Computed values

Pd3RhCa4 (No. 123), neutral Rh_Ca center, 32-site supercell
functional: v2-sregTM
density of electronic states g(E) within roughly 0.4 eV on either side of the Fermi level: 0.528 states/eV per atom

FeNaCs2Br6 (No. 139), Ra_Cs center, 1 of 6 replaced
functional: r2SCAN
remark: not the ground state
energy of substitution: -2.38 eV

chromium antimony triselenide (CrSbSe3) (No. 62), Sn_Sb center, 1 of 8 replaced
functional: HSE06
calculated widest band gap in the vicinity of the Fermi level: 0.945 eV
calculated energy separation between the highest filled and lowest empty states: 0.088 eV
total magnetic moment per cell: 23 Bohr magnetons
largest on-site spin moment: 3.156 Bohr magnetons
experiment: undoped CrSbSe3 (Pnma): band gap = 0.7 eV (polycrystal, resistivity against temperature)

Pd3Sb2 (No. 72), neutral Vac_Sb center, 30-atom cell, Pd-rich growth conditions
functional: PET-OMat-S (machine-learned potential)
ΔE_f: 0.88 eV

Pb6SSe3Te2 (No. 99), neutral Se_Te center (site 1 of 2), pure-element reservoirs, 24-atom supercell
functional: rev-vdW-DF2
remark: doubtful: it includes the strain energy of another functional's geometry
ΔE_f: -0.39 eV

Rh2YB2C(100) surface (No. 139), 3.7 Å thick film
functional: HISS+SOC
remark: doubtful: it includes the strain energy of another functional's geometry
surface energy γ: 1.99 J m-2

Al3Ag2Sr (No. 191), Zn_Ag center, 1 of 12 replaced
functional: LDA
remark: doubtful
density of electronic states g(E) within roughly 0.4 eV on either side of the Fermi level: 0.278 states/eV per atom

In5Ga3P8 (Cm), neutral In vacancy (site 3 of 5), 32-atom cell, from the pure elements
functional: LDA
remark: doubtful: it includes the strain energy of another functional's geometry
ΔE_f: 4.17 eV

GaYI (No. 164), free-standing 2D crystal, 2-layer-thick film
functional: rVV10
density of electronic states g(E) within roughly 0.2 eV on either side of the Fermi level: 0.194 states/eV per atom

Sn2CuAs3 (No. 9), S_As center (site 2 of 3), 1 of 18 replaced
functional: HSE06
remark: doubtful: it includes the strain energy of another functional's geometry
energy of substitution: 0.34 eV

anatase titanium(IV) oxide (No. 141), Sc_Ti center, 1 of 10 replaced
functional: r2SCAN
unit cell dimension a: 3.805 Å
c: 9.616 Å
average distance from the impurity site to the 6 nearest atoms: 2.067 Å
relative variation of the volume per atom: 1.802 %

diiron phosphide (Fe2P) (No. 62)
functional: r2SCAN
remark: doubtful: it relaxed to a cell whose proportions differ from the given one's by over 8%
density of electronic states g(E) within roughly 0.4 eV on either side of the Fermi level: 0.441 states/eV per atom
spin polarization near the Fermi level: -44.96 %
largest on-site spin moment: 2.748 Bohr magnetons
experiment: Fe2P (P-62m): ordered moment = 2.2 μB (for Fe, the largest, at the site with five P neighbours, by neutron diffraction)

MoZr3HfC5 (No. 160)
functional: r2SCAN
density of electronic states g(E) within roughly 0.4 eV on either side of the Fermi level: 0.218 states/eV per atom

BiSnInMg (No. 99)
functional: r2SCAN+SOC
remark: doubtful: it includes the strain energy of another functional's geometry
formation energy: 0.01 eV atom⁻¹

Cd4Rb2Cs2SbAs3 (No. 107)
functional: HSE06
calculated VBM–CBM gap: 0.71 eV

ZnNa2GeO4 (No. 7), neutral Vac_Na center (site 2 of 2), pure-element reservoirs, 32-atom supercell
functional: HSE06
remark: doubtful: it includes the strain energy of another functional's geometry
ΔE_f: 5.29 eV

AuIn3 (Pmmn), (100) surface, 10.4 Å film
functional: r2SCAN+D3(BJ)-ATM+SOC
work function: 4.04 eV

HfSHBr (No. 160)
functional: PBEsol
harmonic mean of the directional hole effective masses: 0.841 m0

AlGaTa4C2 (No. 187), B_C center, 1 of 8 replaced
functional: r2SCAN+D3(BJ)-ATM+SOC
remark: doubtful: it includes the strain energy of another functional's geometry
energy of substitution: 0.09 eV

tristrontium diarsenide (Sr3As2) (No. 71), (100) surface, 6.8 Å thick film
functional: PBEsol
surface energy γ: 0.79 J m-2

Mg2Zn3Al2 (C2/m), (010) surface, 10.2 Å film
functional: r2SCAN+D4
density of electronic states g(E) within roughly 0.2 eV on either side of the Fermi level: 0.415 states/eV per atom

germanium ditelluride (GeTe2), (001) thin film, thickness ~12 Å, Se replacing the outermost Te atoms
functional: PBEsol
E_vac − E_CBM: 4.87 eV

PbCo11Si4 (No. 221)
functional: PBEsol
highest zone-center phonon frequency of the computed cell: 365.2 cm⁻¹

WRu2Pt (Cmcm)
functional: MACE-MPA-0 (machine-learned potential)
Debye temperature from elastic constants: 420.8 K